According to PET-OMAD-S (machine-learned potential), L12 PdCu3 [Pm-3m] (at 3 GPa) (remark: without LO-TO splitting) has a highest zone-center phonon frequency of 254 cm-1. At the DFT (PBEsol) level, zinc blende CuO (remark: without LO-TO splitting) shows a highest zone-center phonon frequency of 325 cm-1. In the lab, CuO (monoclinic tenorite, C2/c) shows a highest zone-centre phonon of 633.5 cm⁻¹ (powder, in situ Raman).